Calculated properties

Formula; Space group; Case; Functional; Remark; Result; experimental value
PdNi3In2; P-6m2; -; GGA-PBEsol; -; formation energy per atom -0.1 eV/atom; -
monoclinic WAs2O7; P2_1/c, monoclinic; under biaxial strain of +1.6% in the (010) plane; DFT-LDA; doubtful; hole effective mass (harmonic mean over directions) 2.158 m₀; -
cubic indium nitride InN; F-43m, cubic; under uniaxial strain of -1% in the [111] direction; DFT-LDA; -; volume 15 Å³/atom; unstrained InN (P63mc): volume 15.39 Å³/atom (diffraction)
monoclinic Sn2Sc2SeTe4; Cm, monoclinic; -; GGA-PBE; -; average electron effective mass 0.91 m₀; -
Pd6MoSi6; P6/mmm; -; GGA-PBEsol; -; volume 14 Å³/atom; -
cubic intermetallic LiPtCdGa; F-43m, cubic; -; PET-OMAD-S (machine-learned potential); -; softest optical mode frequency at q = 0 (negative if unstable) 123.2 1/cm; -
Bi4NO4Br; C2/m; -; DFT-LDA; -; average electron effective mass 0.24 m₀; -
Ba3ZrTi2O9; Pmm2; +2.4% biaxial strain in the (001) plane; GGA-PBE; -; "E_strain 13.20 meV per atom; half-trace of the in-plane stress tensor (compression negative) 6.297 GPa"; -
tetragonal scandium yttrium nitride ScYN2; P4/mmm, tetragonal; -; r2SCAN meta-GGA; doubtful; average electron effective mass 0.23 m₀; -
monoclinic ordered Ga0.5In1.5O3; Pm, monoclinic; -; optB88-vdW; -; average electron effective mass 0.15 m₀; -
trigonal In2BAs3; P3m1, trigonal; under uniaxial strain of +0.5% in the [0001] direction; GGA-PBEsol; -; volume 23 Å³/atom; -
tetragonal copper zinc oxide CuZnO2; P4mm, tetragonal; -; rVV10; -; "crystal density 5.360 g/cm³; average nearest-neighbor distance ⟨dNN⟩ 1.985 angstrom; lattice constant a 3.900 angstrom; lattice parameter c 3.277 angstrom; mean Cu-site bond distance (CN = 4) 1.970 angstrom"; -